Simulation summary

NiO (space group R-3m), +1.5% uniaxial strain along [1-100]
functional: HSE06
magnetic moment: 0.00 μB per atom

La4Li3Rh (space group Pmm2)
functional: HSEsol
density of states within about 0.2 eV of the Fermi level: 0.760 states/eV per atom

AuBi3In3 (space group I4mm)
functional: PBEsol
calculated band gap: 0.00 eV

cubic antiperovskite Sr3SiO (space group Pm-3m)
functional: HSEsol
calculated smallest direct gap: 0.209 eV
experiment: Sr3SiO (Pnma): band gap = 0.84 eV (powder, diffuse reflectance)

F6HfLi2 (space group P-31m)
functional: evGW0@r2SCAN
calculated band gap: 12.67 eV

TaMoSi3C5 (space group P3m1)
functional: r2SCAN+rVV10
remark: doubtful: it includes the strain energy of another functional's geometry
formation energy: -0.04 eV per atom

Fe2NiPb (space group P4/mmm)
functional: PBEsol
lowest optical phonon at the zone centre (negative if imaginary): 96.26 cm⁻¹

CaMnO8STe (space group P3m1), in the unit cell of CaMgTeSO8
functional: r2SCAN
remark: doubtful
hole mass (harmonic mean over directions): 3.216 m_e

InSr (space group Pm-3m)
functional: RPA@r2SCAN
formation energy: -0.44 eV per atom

C18H10Te4 (space group P-1)
functional: rVV10
shear modulus (Hill average): 8.04 GPa
Young's modulus (Hill average): 20.95 GPa
Poisson's ratio (Hill average): 0.303

C14H24Sn2 (space group C2/m)
functional: r2SCAN+D3(BJ)-ATM+SOC
remark: doubtful
electron effective mass: 2.36 electron masses

zircon-type LuVO4 (space group I41/amd)
functional: AM05
calculated band gap: 2.96 eV
experiment: band gap = 3.79 eV (normal-incidence reflectance maximum)

cubic perovskite BaMoO3 (space group Pm-3m)
functional: r2SCAN+rVV10
volume: 13.1 Å³ per atom

Mo2Re2S5Se2Te (space group Pm)
functional: rMGGAC
density of states within about 0.4 eV of the Fermi level: 0.416 states/eV per atom

CaCuFeGe2 (space group I-4m2), +1.2% biaxial strain in the (001) plane
functional: MN15-L
remark: not the ground state
density of states within about 0.2 eV of the Fermi level: 0.422 states/eV per atom
spin polarisation near the Fermi level: -32.38 %
largest spin moment on one atom: 3.086 μB

CuGe4Se3Te2 (space group I4mm)
functional: r2SCAN+rVV10
calculated band gap: 0.00 eV